Crystal & Symmetry & Theory & Remark & Cell volume per atom [Å3/atom] & observed \\
\hline
Mo1 Ni1 Ru2 & P4/mmm & GGA-PBEsol & - & 13.0 & - \\
Co6 Mo1 Ti1 & P$\bar{6}$m2 & PET-OMat-S (machine-learned potential) & - & 11.5 & - \\
La4 N4 Pd1 Pt1 & Cmmm & r2SCAN meta-GGA & - & 17.8 & - \\
Co2 Zr1 & Fd$\bar{3}$m & r2SCAN meta-GGA & doubtful: the cells may be in different spin or electronic states, so their differences needn't come from the stated change & 13.3 & volume = 13.89 Å³/atom (diffraction) \\
Ag1 Al1 S2 & R$\bar{3}$m & HSE06 hybrid DFT & - & 19.8 & Ag1 Al1 S2 (P3m1): volume = 18.14 Å³/atom (diffraction) \\
LuPd5Ge2 & Immm & GGA-PBEsol & - & 16.4 & - \\
Al2 Co1 Sr1 & P2$_1$/m & PET-OMat-S (machine-learned potential) & - & 21.1 & - \\
C4Cl6Ge2O4Ru & P21/c & r2SCAN+D3(BJ) & - & 21.7 & volume = 22.58 Å³/atom (diffraction) \\